With PET-OMAD-S (machine-learned potential), we obtain for AlB2-type TiB2 (space group P6/mmm) an E_form of -1.13 eV per atom. Experimentally, it has a formation enthalpy of -304.2 kJ/mol (298 K, nitrogen equilibrium measurements). Calculations on ScAlN2 (space group R-3m, no. 166) with DFT (PBEsol) yield a frequency of the lowest Γ-point optical mode (negative values denote imaginary frequencies) of 167.0 1/cm, an average κL at room temperature of 20.35 W/(m K), a κL (⊥ c, 300 K) of 21.32 W/(m K), a c-axis phonon thermal conductivity κph at room temperature of 18.40 W/(m K) and a Tr(κL)/3 at room temperature with zero isotopic mass variance of 20.36 W/(m K). With DFT (r2SCAN), we obtain for PtNiSi4 (space group R-3m, no. 166) an atomic volume of 14.6 Å^3/atom. Calculations on SrAg3 (space group Pm-3m, no. 221) with PET-OMAD-S (machine-learned potential) (remark: doubtful: the cell and its end members may not have kept one structure) yield a ΔE_mix vs. Fm-3m Sr and Fm-3m Ag of 11.86 meV per atom. Calculations on MgCu2-type ZrV2 with PBE+rVV10L yield an atomic volume of 16.4 Å^3/atom. Experiment gives it a volume of 17.09 Å³/atom (diffraction). Calculations on α′-Ag3In (space group Pm-3m) with DFT (PBE) yield a Voigt-Reuss-Hill Poisson ratio ν_VRH of 0.382, a longitudinal wave speed cL in a polycrystal of 3.341 km s⁻¹, a transverse wave speed cT in a polycrystalline solid of 1.461 km s⁻¹ and a Debye temperature ΘD from the average sound velocity of 184.2 K. With DFT (PBEsol), we obtain for CdHg3Te4 (space group P-43m, no. 215) a theoretical density of 7.363 g/cm³, an average nearest-neighbour interatomic distance of 2.818 Å, a unit cell dimension a of 6.512 Å, an average distance between Cd and its 4 nearest neighbours of 2.815 Å and an average distance between Hg and its 4 nearest neighbours of 2.821 Å. With DFT-LDA, we obtain for scheelite-type BaWO4 an E_form of -2.98 eV per atom. Measurements on it find a formation enthalpy of -1634 kJ/mol (tetragonal).